First-principles data

| compound | space group | case | experiment | functional | remark | result |
|---|---|---|---|---|---|---|
| Ni5Cu | P4/mmm | (101) surface, 4.8 Å film | - | HSE | - | calculated VBM–CBM gap 0.00 eV |
| trigonal Ag5Cu4(10-10) surface | P31m, #157 | 8.3 Å film | - | HSE | - | work function 4.07 eV |
| monoclinic Ca6S5(010) surface | C2/m, #12 | 6.0 Å film | - | HISS | - | ionization potential (IP) 3.67 eV |
| rhombohedral ordered In0.5Al0.5O | R-3m, #166 | V_{Al}⁰ center, 28-atom cell | - | HSE | - | calculated gap between the highest occupied and lowest unoccupied levels 0.000 eV |
| tetragonal PuIr2Si2(100) surface | P4/nmm, #129 | 8.2 Å film | - | rVV10 | not the ground state; doubtful: it includes the strain energy of another functional's geometry | surface energy γ 1.74 J/m² |
| cubic perovskite cesium cadmium trichloride | - | V_{Cl}⁰ center, 35-atom cell | undoped CsCdCl3 (P63/mmc): optical gap 4.75 eV (optical absorption) | HSE | - | calculated width of the largest electronic gap close to EF 3.003 eV; calculated gap between the highest occupied and lowest unoccupied levels 0.000 eV |
| rhombohedral Pb2Sn2SeTe3 | R-3m, #166 | V_{Se}⁰ center, 32-atom cell, from the pure elements | - | HSE | doubtful: it includes the strain energy of another functional's geometry | ΔEf 2.43 eV |
| r-TiAl2 | - | vanadium-on-titanium substitution, 1 in 8 | - | LDA | doubtful: it includes the strain energy of another functional's geometry | ΔE_sub 0.83 eV |
| tetragonal Ni3In | I4/mmm, #139 | - | Ni3In (P63/mmc): band gap 0 eV (a metal, no gap) | HSE | - | calculated VBM–CBM gap 0.00 eV |
| HfSnS4 | P-3m1 | - | - | rev-vdW-DF2 | - | calculated width of the largest electronic gap close to EF 0.989 eV; calculated gap between the highest occupied and lowest unoccupied levels 0.989 eV |
| monoclinic ScSbSeTe2 | C2/m, #12 | sheet, 1 layer | - | rVV10 | - | cleavage energy Ecl 0.39 J/m² |
| ZrGeSeTe3 | Cmc21 | - | - | r²SCAN+D3(BJ) | - | V/N 29.1 Å³ per atom |
| tetragonal ZrRh2Cu | P4/mmm, #123 | Pt_{Cu} center, 1 in 8 | - | optPBE-vdW | doubtful: it includes the strain energy of another functional's geometry | ΔE_sub -0.70 eV |
| rhombohedral Al4NP3(11-20) surface | R3m, #160 | 5.5 Å film | - | GGA-PBEsol | - | calculated VBM–CBM gap 0.55 eV |
| trigonal NbMo2(10-10) surface | P-3m1, #164 | 7.8 Å film | - | LDA | doubtful: it includes the strain energy of another functional's geometry | surface energy γ 3.43 J/m² |
| monoclinic Ga5AlPAs5 | Cm, #8 | V_{As}⁰ center (site 4 of 5), 36-atom cell, from the pure elements | - | GGA-PBEsol | - | ΔEf 3.24 eV |